Formula	Space group	System	Method	Remark	Result	measured
Li3As (lithium arsenide)	P6_3/mmc, No. 194	-	DFT-LDA	-	volume per atom 15.2 Å³ per atom	volume 16.27 Å³/atom (diffraction)
Pt2GaAl2	P3m1	-	MACE-MPA-0 (machine-learned potential)	-	bulk modulus 154 GPa	-
Ge1 Si1	R-3m, No. 166	-	GFN1-xTB (tight binding)	-	volume per atom 23.0 Å³ per atom	-
Hf1 S2 Se2 Zr1	P-3m1, No. 164	+3% [1-100] uniaxial strain, lateral dimensions fixed	PBE+D3(BJ)	without LO-TO splitting	highest phonon wavenumber at q = 0 (without LO–TO splitting) 316 cm-1	-
FeO (ferrous oxide)	P4_2/mmc, No. 131	-	GGA-PBE	not the ground state	density of states within about 0.2 eV of the Fermi energy 0.898 states/eV per atom; spin polarization P close to the Fermi level -65.89 %; max. atomic spin moment m_s 2.086 μ_B; energy relative to the rock-salt phase -40.52 meV atom⁻¹	FeO (Fm-3m): ordered moment 4.03 μB (for Fe, for the composition Fe₀.₉₉O, at 8 K, by neutron diffraction, on a powder)
Fe2PtNi9	P4/mmm	-	GGA-PBE	-	volume per atom 11.5 Å³ per atom	-
SrZnO2 (strontium zinc oxide)	P4/mmm, No. 123	-	MACE-MPA-0 (machine-learned potential)	-	lowest zone-center optical phonon frequency (negative if imaginary) -227.9 cm-1	-
Pd1 Si2 Ti1	P2_1/m, No. 11	P = 6 GPa	GGA-PBEsol	-	lattice constant a 4.825 Å; unit cell dimension b 3.500 Å; lattice constant c 6.708 Å; mass density 6.178 g/cm^3; mean nearest-neighbour (NN) spacing 2.395 Å	-
Cu1 Si2	I4/mcm, No. 140	-	PET-OMat-S (machine-learned potential)	-	enthalpy of formation 0.25 eV/atom	-
ceria (CeO2)	Fm-3m	+2% uniaxial strain along [110]	PET-OMat-S (machine-learned potential)	without LO-TO splitting	highest phonon wavenumber at q = 0 (without LO–TO splitting) 419 cm-1	unstrained CeO2 (fluorite, Fm-3m): highest zone-centre phonon 465 cm⁻¹
MgHgCl4	P-4m2	-	PBE+D3	-	volume per atom 27.1 Å³ per atom	-
ZrS2	-	sheet, +1.5% biaxial strain in its plane	HSEsol	-	CBM depth below vacuum 4.99 eV	-